Within GFN1-xTB (tight binding), BeTe [P42/mnm] (-2% uniaxial strain along [110]) is found to have an energy relative to the unstrained cell of 3.135 meV/atom and a uniaxial stress, positive in tension of -2.195 GPa.

Within PBEsol, germanium diphosphide (GeP₂) [Pa3̄] is found to have a volume of 17.4 Å³ per atom.

CN [Pnnm] (-1% uniaxial strain along [010]) was studied in B3LYP, where its lowest optical phonon at the zone centre (negative if imaginary) equals 281.7 cm⁻¹.

CsNa2RhCl6 [R-3] (at 4 GPa) was studied in LDA, where its volume equals 23.0 Å³ per atom.

Within r²SCAN, HfCo₂Ag [P4/mmm] (on the lattice of HfCo2Cu) is found to have a net magnetic moment of 0.22 μB per atom.

Within r²SCAN, Ir₃Co₂ [I4/mmm] is found to have a net magnetic moment of 0.90 μB per atom.

Ti₂WNi [P4/mmm] was studied in PBEsol, where its elastic Debye temperature equals 342.9 K.

Hf₃CN [R3m] was studied in r²SCAN, where its resistivity from phonons at 300 K (in the basal plane) equals 65.21 μΩ cm, its resistivity from phonons at 300 K (along c) equals 63.06 μΩ cm, its electron-phonon coupling constant λ equals 0.643 and its electrons' mean free path at 300 K equals 3.318 nm.

Within PBEsol, Na₃BiS₄ [I4̄2m] (on the lattice of Ag3BiS4) is found to have a computed band gap of 1.45 eV.

Sb₂Se [P4/nmm] was studied in HSE06+D3(BJ), where its density of states within about 0.2 eV of the Fermi level equals 0.324 states/eV per atom.

Within evGW0@PBEsol, Rb₂CsIrO₆ [Fm3̄m] is found to have a computed band gap of 2.32 eV.

Cs2NaIrCl6 [Fm-3m] was studied in r²SCAN, where its mean electron effective mass equals 0.71 electron masses.

AlAs [P42/mnm] (-3.6% uniaxial strain along [110]) was studied in GFN1-xTB (tight binding), where its volume equals 22.7 Å³ per atom. When unstrained AlAs (F-43m) is measured, the volume is 22.67 Å³/atom (diffraction).

Within PBEsol, Ti₄IrPd [P4/mmm] is found to have a lowest optical phonon at the zone centre (negative if imaginary) of 96.49 cm⁻¹.

Within HSE06+D3, β-GaS [P63/mmc] (+1.12% shear strain between [1-100] and [11-20]) is found to have a computed smallest direct gap of 2.810 eV, an energy relative to the unstrained cell of 0.396 meV/atom and a shear stress of 0.507 GPa. Experiment gives unstrained GaS (P63/mmc) a smallest direct gap of 2.8 eV (298 K, approximate one-photon absorption edge).

KPbIrH₆ [F4̄3m] was studied in PBEsol, where its static dielectric constant equals 26.1.